First-principles data

Task: estimate the PET-OMAD-S (machine-learned potential) result for Li2PtF6 [P42/mnm, #136] (under biaxial strain of +1% in the (001) plane).
Answer: volume per atom 11 A^3/atom
In the lab, unstrained Li2PtF6 (P42/mnm) shows a volume of 10.93 Å³/atom (150 K, diffraction).

Q: What does optB88-vdW give for SiGe5C2 [P3m1, #156]?
A: The volume per atom is 19 A^3/atom.

Q: What does DFT (PBEsol) give for ZrSiC2 [P-4m2]?
A: The volume per atom is 13 A^3/atom.

Q: What does r2SCAN meta-GGA give for PdPb2 [I4/mcm] (-0.5% biaxial strain in the (001) plane)?
A: The volume per atom is 24 A^3/atom.
Experiment gives unstrained PdPb2 (I4/mcm) a volume of 22.95 Å³/atom (diffraction).